Simulation summary

Within r2SCAN+U, triclinic Sr₃Cu₂Mo₄O₁₆ (space group P1̄) is found to have a formation energy of -2.27 eV per atom.

Within HSE06, n = 2 Ruddlesden–Popper Sr₃Ti₂O₇ is found to have a formation energy of -3.21 eV per atom.

cubic TaO (space group Pm3̄m) was studied in PBEsol, where its formation energy equals -2.07 eV per atom.

Within r2SCAN, BaNiP (space group Cmce) is found to have a formation energy of -1.02 eV per atom.

Within r2SCAN, orthorhombic CsPd₂Sn (space group Pmmn) is found to have a formation energy of -0.40 eV per atom.

monoclinic GeTeO₄ (space group P2₁/m) was studied in HSE06, where its formation energy equals -1.28 eV per atom.

SrInNb2O6 (space group Fm-3m) was studied in r2SCAN, where its formation energy equals -2.66 eV per atom.

Within r2SCAN, rhombohedral Sr₂NF (space group R3̄m) is found to have a formation energy of -2.07 eV per atom.

triclinic Na₃LiMo₆Se₈ (space group P1̄) was studied in r2SCAN, where its formation energy equals -0.88 eV per atom.

tetragonal PbCu₁₆Hg₈Si₇Te₃₂ (space group P4̄2m) was studied in HSEsol, where its formation energy equals -0.22 eV per atom.

fergusonite YNbO₄ (space group C2/c) was studied in PBEsol, where its formation energy equals -3.25 eV per atom.

Mg2Cu (space group P6222) was studied in r2SCAN, where its formation energy equals -0.10 eV per atom. Experimentally, Mg2Cu (Fddd) has a formation enthalpy of -28.65 kJ/mol (calorimetry).